Simulation summary

- HfIn [P4/nmm, No. 129]: AM05 calculated bandgap 0.00 eV
- LiCuInAlTe4 [I-4], +1% uniaxial strain along [110]: GGA-PBEsol (remark: doubtful) ε(0) 11.3
- NbAuAl2 [P4/mmm, No. 123], +2% (100) biaxial strain, out-of-plane dimension fixed: GGA-PBEsol density of states within about 0.2 eV of the Fermi energy 0.352 states/eV per atom, mean Fermi speed 4.754 10⁵ m/s, E_strain 12.91 meV atom⁻¹, mean in-plane normal stress in the tension-positive convention 6.181 GPa
- ordered GaP0.25As0.25Sb0.5 [I-4, No. 82]: r²SCAN mean atomic volume 24.9 Å³/atom
- ordered TiPtGe0.5Sn0.5 [R3m, No. 160]: rev-vdW-DF2 E_form -0.77 eV per atom
- Ba2AlNbO6 [Fm-3m], +2.4% uniaxial strain along [111], other dimensions held: GGA-PBEsol calculated min. direct gap 2.996 eV
- ordered Cd0.5Hg0.25Zn0.25Se0.5S0.5 [Pmm2, No. 25]: HSE06 calculated bandgap 1.37 eV
- Ba2Sr2P2O [I4/mmm, No. 139]: PBEsol+D3(BJ) mean atomic volume 26.6 Å³/atom
- GaCuOS [R-3m, No. 166]: GGA-PBEsol lowest Γ-point phonon frequency excluding acoustic modes (imaginary reported as negative) -46.91 cm-1
- Bi2Se3 [P21/m]: HSE06 calculated bandgap 1.18 eV [expt.: Bi2Se3 (trigonal layered, R-3m): band gap 0.2 eV (optical measurement)]
- CaMgVI6 [P312, No. 149]: r²SCAN+D3(BJ) calculated bandgap 2.35 eV
- TiAl3-type Pd3In: HSE06 mean atomic volume 16.0 Å³/atom
- TlIn4I5 [Immm, No. 71]: HSE06 mean atomic volume 43.8 Å³/atom
- HfMo3Ga2C2 [P3m1, No. 156]: GGA-PBEsol E_form -0.36 eV per atom
- ordered AlP0.2Sb0.8 [I-4, No. 82]: GGA-PBEsol S-wave velocity of the polycrystalline material 2.808 km s⁻¹, Debye temperature from elastic wave velocities 309.3 K
- CaAu2GeS2Se2 [C2, No. 5]: MACE-MPA-0 (machine-learned potential) mean atomic volume 27.3 Å³/atom
- GaAl3As3P [R3m]: r²SCAN calculated bandgap 1.66 eV
- cubic TiS2 [Fd-3m]: r²SCAN bulk elastic modulus 54 GPa [expt.: TiS2 (P-3m1): bulk modulus 45.9 GPa]
- Hf3Zn2In [P4/mmm, No. 123]: GGA-PBEsol mean atomic volume 18.5 Å³/atom
- CaLaAuCu [Amm2], on the lattice of CaLaPdCu: r²SCAN density of states within about 0.2 eV of the Fermi energy 0.700 states/eV per atom, mean Fermi speed 3.732 10⁵ m/s
- PtPd [P63/mmc]: LDA mean atomic volume 14.4 Å³/atom
- MgMoN2 [P63/mmc]: vdW-DF3-opt1 (remark: without LO-TO splitting) highest Γ-point phonon frequency 776 cm-1
- NaTlCdSe2 [C2/m, No. 12]: GGA-PBEsol mean distance between the Se site and its first-shell neighbors 2.967 Å
- ordered Mg0.5Zn0.5O [P4/nmm, No. 129], P = 3 GPa: GGA-PBEsol lowest Γ-point phonon frequency excluding acoustic modes (imaginary reported as negative) 123.8 cm-1, lattice thermal conductivity (κ_xx + κ_yy + κ_zz)/3 at 300 K 15.83 W/m·K, lattice thermal conductivity κ_⊥ (normal to c) at 300 K 17.66 W/m·K, κ_ph ∥ c at 300 K 12.16 W/m·K, average κ_L at 300 K (isotopically pure) 16.16 W/m·K
- vanadyl molybdate [P4/n, No. 85]: HSE06+D3(BJ) calculated bandgap 2.50 eV [expt.: optical gap 0.9 eV (direct allowed plot, lower of two edges, photoacoustic spectroscopy)]
- RbNaMgO2 [C2/c], +1.5% biaxial strain in the (001) plane: r²SCAN lowest Γ-point phonon frequency excluding acoustic modes (imaginary reported as negative) 57.24 cm-1, average high-frequency dielectric constant 2.829, zero-frequency electronic refractive index (directional average) 1.682
- ZrGe [Cmcm], -3% biaxial strain in the (001) plane: r²SCAN mean atomic volume 18.2 Å³/atom
- AlIn2Se2S2 [C2/m, No. 12]: AM05 (remark: doubtful: it includes the strain energy of another functional's geometry) E_form -0.54 eV per atom
- PdNi5 [Cmmm, No. 65]: PBEsol+DMFT maximum dynamically screened moment of a d shell in the paramagnetic state 0.436 μ_B, maximum equal-time d-shell moment 1.045 μ_B, m*/m_band 2.516
- Nb3Mo5 [Fmmm, No. 69]: PET-MAD-S 1.6 (machine-learned potential) bulk elastic modulus 156 GPa
- ordered Hf0.8Zr0.2S1.2Se0.8 [P3m1, No. 156]: PET-MAD-S 1.6+D3(BJ) (machine-learned potential) C44 8.27 GPa, ν (Hill average) 0.237
- La2YTl3Se6 [C2/m, No. 12]: MS-B86bl average electron effective mass 0.75 m0